{"compound": "Sr2Au2AsSb", "space_group": "P3m1", "system": "on the lattice of Ca2Au2AsSb", "method": "DFT (PBEsol)", "mean distance to the nearest neighbour [Å]": 2.794, "mean distance from the Sr site to its 14 nearest neighbours [Å]": 3.330}
{"compound": "ScWN3", "space_group": "C2/m", "method": "hybrid DFT (HSE06)", "density [g/cm³]": 7.008, "mean distance to the nearest neighbour [Å]": 1.905, "lattice constant a [Å]": 13.12, "lattice constant b [Å]": 3.432, "lattice constant c [Å]": 5.726, "β of the conventional cell [°]": 95.22}
{"compound": "Cr₃Ir₄", "space_group": "I4/mmm", "method": "DFT (r2SCAN)", "density of states within about 0.2 eV of the Fermi level [states/eV per atom]": 0.898}
{"compound": "Pt3TeSSe4", "space_group": "P3m1", "method": "r²SCAN+D3(BJ)", "density of states within about 0.2 eV of the Fermi level [states/eV per atom]": 0.211}
{"compound": "TiRuAl₂", "space_group": "F4̄3m", "system": "biaxially strained by +2.25% in the (111) plane", "method": "hybrid DFT (HSE06)", "calculated band gap [eV]": 0.58}
{"compound": "Fe₃Pt", "space_group": "P4/mmm", "method": "DFT (r2SCAN)", "magnetic moment [μB/atom]": 2.29, "experiment": "Fe0.75Pt0.25 (Pm-3m): saturation moment per atom 2.15 μB"}
{"compound": "NbMoSe4", "space_group": "Pm", "method": "HSE06+D3(BJ)", "formation energy [eV/atom]": -0.85}
{"compound": "Mn2GeI6", "space_group": "P-31m", "method": "hybrid DFT (HSE06)", "largest spin moment on one atom [μB]": 4.534}
{"compound": "RuIrNi₃Al₅", "space_group": "P1", "method": "DFT (PBEsol)", "volume [Å³/atom]": 13.4}
{"compound": "Rh₇Cd", "space_group": "Fm3̄m", "method": "PET-OMat-S (machine-learned potential)", "bulk modulus [GPa]": 209}
{"compound": "ScY₂GaN₄", "space_group": "Cmmm", "method": "WC", "calculated smallest direct gap [eV]": 0.534}
{"compound": "ZrPt₆Al", "space_group": "P4/mmm", "method": "DFT (r2SCAN)", "bulk modulus [GPa]": 243}
{"compound": "Hg₂Sn₂TeSSe₂", "space_group": "Cm", "method": "rev-vdW-DF2", "density [g/cm³]": 7.425, "mean distance to the nearest neighbour [Å]": 2.794, "lattice constant a [Å]": 14.82, "lattice constant b [Å]": 4.097, "lattice constant c [Å]": 8.209, "β of the conventional cell [°]": 120.9}
{"compound": "Ta5Ru", "space_group": "C2/m", "system": "-1% biaxial strain in the (001) plane", "method": "DFT (r2SCAN)", "volume [Å³/atom]": 17.0}
{"compound": "Cu₂AlGaTe₄", "space_group": "Pc", "method": "GAM", "volume [Å³/atom]": 29.9}
{"compound": "AgCuSeO₄", "space_group": "I4̄", "method": "mBEEF", "density of states within about 0.2 eV of the Fermi level [states/eV per atom]": 0.352}
{"compound": "FeCo₉Pt₂", "space_group": "P3m1", "system": "biaxially strained by +1% in the (112̄0) plane", "method": "MACE-MPA-0 (machine-learned potential)", "volume [Å³/atom]": 12.3}
{"compound": "Sc₅BiSiSe₃S₂", "space_group": "Cm", "method": "PET-OMat-S (machine-learned potential)", "remark": "without LO-TO splitting", "highest zone-center phonon [cm-1]": 450}
{"compound": "Ga₂AlSb₃", "space_group": "Cm", "method": "DFT (PBEsol)", "formation energy [eV/atom]": -0.11}
{"compound": "GeS2", "space_group": "P42/nmc", "system": "+2% uniaxial strain along [001]", "method": "HSE06+D3", "lattice constant a [Å]": 3.470, "lattice constant c [Å]": 11.69, "density [g/cm³]": 3.227, "mean distance to the nearest neighbour [Å]": 2.229, "shortest distance from S to its first shell of neighbours [Å]": 2.229, "longest distance from S to its first shell of neighbours [Å]": 2.229, "experiment": "unstrained GeS2 (P42/nmc): a = 3.469, c = 10.975 Å (powder, Rietveld refinement); unstrained GeS2 (orthorhombic, Fdd2): density 2.94 g/cm³ (287 K)"}
{"compound": "Cs₂PtBi₂", "space_group": "Cmcm", "system": "at the lattice parameters of Cs₂PtSb₂", "method": "DFT (r2SCAN)", "electron effective mass [m_e]": 0.25}
{"compound": "AgSbS₁₆F₆", "space_group": "C2/c", "system": "pressurized to 1.5 GPa", "method": "r²SCAN+D3(BJ)", "remark": "without LO-TO splitting", "highest zone-center phonon [cm-1]": 650}
{"compound": "CaNi₂Sb₂", "space_group": "I4/mmm", "method": "r²SCAN-L", "remark": "doubtful: it includes the strain energy of another functional's geometry", "formation energy [eV/atom]": -0.48}
{"compound": "AsTaO₄", "space_group": "P4̄m2", "method": "DFT (r2SCAN)", "electron effective mass [m_e]": 0.51}